rev-vdW-DF2 predicts that indium vanadate-III has an elastic constant C33 of 139 GPa, an elastic constant C44 of 44.0 GPa and an elastic constant C66 of 33.7 GPa.

revPBE predicts that Mg7Si4O14(OH)2 (space group C2) (remark: in the model cell's axes, which needn't be the real crystal's) has an elastic constant C11 of 214 GPa, an elastic constant C12 of 52.2 GPa, an elastic constant C13 of 71.1 GPa, an elastic constant C33 of 242 GPa, an elastic constant C44 of 73.9 GPa and an elastic constant C66 of 69.9 GPa.

BLYP predicts that neodymium vanadate (space group I41/amd) (remark: the highest polar mode's) has a TO phonon at Γ of 763 cm⁻¹.

HSE06+D3 predicts that LaCoGe3 (space group I4mm) has a net moment of 0.00 μB per atom.

HSE06+D3 gives PbFCl-type bismuth oxybromide a volume of 20.0 Å³ per atom. When BiOBr (P4/nmm) is measured, the volume is 20.64 Å³/atom (diffraction).

SCAN predicts that hexagonal lanthanum oxysulfide has a lattice constant a of 4.047 Å and a lattice constant c of 6.951 Å. When it is measured, a = 4.051, c = 6.943 Å (hexagonal).

HSEsol gives rock-salt lanthanum monotelluride an elastic constant C33 of 168 GPa, an elastic constant C44 of 8.3 GPa and an elastic constant C66 of 8.3 GPa.

GGA-PBE predicts that kotoite-type magnesium orthoborate (remark: of the electrons alone, at long wavelengths) has a refractive index of 1.70 and a birefringence of 0.0231. Measurements on it find a refractive index of 1.67 (single crystal, at 589 nm, greatest principal value).

GGA-PBEsol predicts that dimorphite (As4S3) (space group Pnma) has an elastic constant C33 of 10.9 GPa, an elastic constant C44 of 5.9 GPa and an elastic constant C66 of 5.1 GPa.

vdW-DF2 predicts that BaB6 (space group Pm-3m) has a lattice constant a of 4.307 Å. In experiments on BaB6 (Pm-3m), a = 4.28 Å (CaB6 type, X-ray diffraction).

LAK predicts that gold(III) chloride (space group P21/c) has a volume of 26.9 Å³ per atom. Experimentally, AuCl3 (P21/c) has a volume of 26.81 Å³/atom (diffraction).

PET-OMat, harmonic, on a structure that the potential relaxed and DFT didn't predicts that cadmium chloride (space group R-3m) (remark: without LO-TO splitting) has a top optical phonon of 206 cm⁻¹.

r²SCANh predicts that α-beryllium chloride (space group Ibam) has a theoretical least direct gap of 8.22 eV.

r²SCAN0 predicts that tetragonal CsAuI3 perovskite (on the r2SCAN+rVV10 structure) has a theoretical least direct gap of 1.38 eV. In experiments on it, the band gap is 1.31 eV.

LAK predicts that H4B2O4 (space group P21/c) has a volume of 8.7 Å³ per atom. In the lab, it shows a volume of 8.98 Å³/atom (273 K, diffraction).

r2SCAN meta-GGA gives LaVI5O16 (space group P21/c) an energy of formation of -1.03 eV per atom.

HSE06 hybrid DFT gives altaite (lead telluride) a Debye temperature of 185 K. When it is measured, the Debye temperature is 176.7 K (rock salt, 0 K, from elastic constants, ultrasonic wave velocity).

revPBE+D3 predicts that La3Ni (space group Pnma) has a net moment of 0.00 μB per atom.

vdW-DF2 predicts that Cs2CO3 (space group P21/c) has a volume of 22.3 Å³ per atom. As measured, it has a volume of 21.21 Å³/atom (diffraction).

vdW-DF3-opt2 predicts that YAB (YAB) (space group R32) has a bulk modulus of 195 GPa.

PBE+D3 predicts that bismuth zinc oxyborate (space group Pba2) has a bulk modulus of 101 GPa.

r²SCAN0 gives cubic Sc2O3 (space group Ia-3) (remark: of the electrons alone, at long wavelengths) a refractive index of 1.94 and a birefringence of 0.000. When it is measured, the refractive index is 1.994 (at 589 nm).

r²SCAN-L predicts that dicobalt boride (space group I4/mcm) has a net moment of 0.81 μB per atom. In experiments on Co2B (I4/mcm), the saturation moment per atom is 0.507 μB (Al2Cu type, bulk magnetic measurements).

PBE+D3 gives lithium copper vanadate (space group Imma) an energy of formation of -1.82 eV per atom.

BEEF-vdW predicts that B3 aluminum arsenide has a theoretical least direct gap of 1.89 eV. Experiment gives it a smallest direct gap of 3.03 eV (zinc blende, 300 K).

G0W0 and the Wannier-Mott model, for the lowest exciton, which may be dark or indirect predicts that Ba2InSbSe5 (space group Cmc21) (on the r2SCAN+rVV10 structure) (remark: estimated for the indirect exciton, with the direct one at 2.23 eV, and with the binding by the Wannier–Mott model) has a theoretical optical gap of 1.71 eV. In the lab, Ba2InSbSe5 (Cmc21) shows a band gap of 1.92 eV (powder).

rVV10 gives Ag3CuS2 (space group I41/amd) a theoretical band gap of 0.12 eV. In experiments on Ag3CuS2 (I41/amd), the optical gap is 1.05 eV (jalpaite, I41/amd, optical reflectance).

HSE06 hybrid DFT gives Na2In2GeS6 (space group Cc) an energy of formation of -0.86 eV per atom.

HISS gives monazite lanthanum phosphate (on the r2SCAN structure) a theoretical least direct gap of 8.60 eV. When it is measured, the optical gap is 8.0 eV (host exciton creation energy near 10 K).

r2SCAN meta-GGA predicts that CsCl-type TiOs has a volume of 14.7 Å³ per atom. In experiments on it, the volume is 14.61 Å³/atom (diffraction).

GGA-PBE predicts that alpha-copper(I) azide has an electronic permittivity of 3.69.

rev-vdW-DF2 predicts that Y5Pb3 (space group P63/mcm) has an energy of formation of -0.63 eV per atom. When Y5Pb3 (P63/mcm) is measured, the formation enthalpy is -518.4 kJ/mol (high-temperature direct synthesis calorimetry).